Calculated properties

When YLuNi2Sb2 (space group P-4m2) is calculated with DFT-PBEsol, the calculated E_g is 0.26 eV.
When the (100) surface of TiWO5 (space group Pmn21) (9.5 Å film) is calculated with revPBE, the calculated E_g is 1.16 eV.
As measured, GaTe (C2/m) has a band gap of 1.67 eV (nanostructure, 4 layers, room-temperature photoluminescence peak). When a two-dimensional structure of GaTe (gallium(II) telluride) (space group R3m) (thickness of 2 layers) is calculated with HSE06@PBE, the calculated E_g is 1.36 eV.
In experiments on TiGe2 (Fddd), the band gap is 0 eV (metallic, no gap). When TiGe2 (titanium digermanide) (space group Immm) is calculated with DFT-PBE, the calculated E_g is 0.00 eV.
Experiment gives GaPO4 (P3121) a band gap of 7.1 eV. We ran DFT-HSE06 on alpha-gallium orthophosphate and found that its calculated E_g is 6.70 eV.
When the (11-20) surface of Mg2CdZn2S5 (space group R3m) (7.9 Å film) is calculated with DFT-PBE, the calculated E_g is 2.55 eV.
We ran HSE06@PBE on a (110) slab of cubic strontium fluoride (space group Fm-3m) (12.2 Å slab) and found that its calculated E_g is 7.47 eV.
Measurements on WO3 (phase not stated) find a band gap of 2.8 eV (indirect, approximate). We ran GW (G0W0 from PBE) on tetragonal tungsten(VI) oxide (space group P4/nmm) and found that its calculated E_g is 1.17 eV.